Simulation summary

Q: What does MACE-MPA-0+D3(BJ) (machine-learned potential) give for AlB3N4 [Imm2] (at 4.5 GPa)?
A: The volume is 9 Å³ per atom.

Task: estimate the PET-OMat-S+D3(BJ) (machine-learned potential) result for tetragonal ordered Ba0.5Sr0.5ZrO3 [P4/mmm].
Answer: shear modulus (Hill average) 92.29 GPa, Young's modulus (Hill average) 231.2 GPa, elastic constant C11 311.8 GPa, elastic constant C12 79.19 GPa, elastic constant C13 77.24 GPa and elastic constant C33 312.2 GPa

Task: estimate the DFT-r2SCAN result for tetragonal lead titanium tin oxide Pb2TiSnO6 [P4/mmm].
Answer: computed band gap 2.9 eV

Task: estimate the PW91 result for Sr2In2AlPb [P3m1] (+3.6% uniaxial strain along [1-100]).
Answer: density of states within about 0.2 eV of the Fermi level 0.541 states/eV per atom

In experiments on SiO2 (P42/mnm), the optical gap is 8.75 eV (single crystal, 290 K, optical absorption threshold).
Q: What does DFT-HSE06 give for hexagonal SiO2 (silica) [P6222]?
A: The computed smallest direct gap is 7.753 eV.

Q: What does DFT-PBEsol give for B20 cobalt monosilicide?
A: The volume is 11 Å³ per atom.

Q: What does DFT-PBEsol give for monoclinic ordered CdS0.75Se0.25 [Pm] (remark: doubtful)?
A: The static dielectric constant is 10.

Experiment gives unstrained YSe (Fm-3m) a band gap of 0 eV (a metal, no gap).
Q: What does DFT (LDA) give for cubic YSe (yttrium monoselenide) [Fm-3m] (at the lattice parameters of YS)?
A: The computed band gap is 0.0 eV.

Task: estimate the DFT-PBEsol result for rhombohedral GeSnPCl [R3m].
Answer: volume 23 Å³ per atom

Task: estimate the DFT-PBEsol result for MgZn2O3 [Cmc21] (Cmc21 order with 44% unlike pairs).
Answer: density 4.739 g/cm³, mean distance to the nearest neighbour 1.969 Å, lattice constant a 3.261 Å, lattice constant b 16.83 Å and lattice constant c 5.186 Å

Q: What does DFT (LDA) give for Ge3Si3N8 [Cc]?
A: The computed smallest direct gap is 3.437 eV.

Q: What does DFT-PBEsol give for tetragonal intermetallic Al2CoCu [P4/mmm] (under uniaxial strain of +2.4% in the [110] direction, other dimensions fixed)?
A: The lowest optical phonon at the zone centre (negative if imaginary) is 143.1 cm⁻¹.

Q: What does DFT-PBE give for Ca5Fe2As6 [Pbam]?
A: The largest spin moment on one atom is 2.830 μB.

Q: What does DFT-PBEsol give for hexagonal close-packed molybdenum?
A: The density of states within about 0.2 eV of the Fermi level is 1.301 states/eV per atom.

As measured, K (bcc, Im-3m) has a shear modulus of 1.3 GPa and a Young's modulus of 3.53 GPa.
Q: What does PBE+D3(BJ) give for face-centered cubic potassium?
A: The density of states within about 0.2 eV of the Fermi level is 0.747 states/eV per atom, the mean Fermi velocity is 8.145 10⁵ m/s, the shear modulus (Hill average) is 1.43 GPa, the Young's modulus (Hill average) is 3.85 GPa, the elastic constant C11 is 4.66 GPa and the elastic constant C12 is 3.88 GPa.

Task: estimate the DFT-PBE result for MnMoGe2 [P21].
Answer: lattice constant a 4.934 Å, lattice constant b 4.882 Å, lattice constant c 4.946 Å, density 8.258 g/cm³, mean distance to the nearest neighbour 2.495 Å and β of the conventional cell 90.76 °